{"compound": "α2-AlTi₃", "method": "r2SCAN", "ΔH_f [eV/atom]": -0.31, "experimental value": "formation enthalpy -100 kJ/mol, or -0.26 eV/atom"}
{"compound": "Pt2Pd2Ni2AlGa", "space_group": "Pmmm", "system": "2 + 2 superlattice", "method": "OFR2", "magnetization M [μ_B/atom]": 0.18}
{"compound": "Ca2Mn2SbAsH2", "space_group": "P21/m", "system": "2 + 2 superlattice", "method": "r2SCAN", "remark": "not the ground state; doubtful: it includes the strain energy of another functional's geometry", "ΔH_f [eV/atom]": -0.57}
{"compound": "Ag2Zn2InGa", "space_group": "Pm", "method": "MACE-MPA-0 (machine-learned potential)", "remark": "doubtful: it relaxed to a cell whose proportions differ from the given one's by over 8%", "mean atomic volume [Å^3/atom]": 18.4}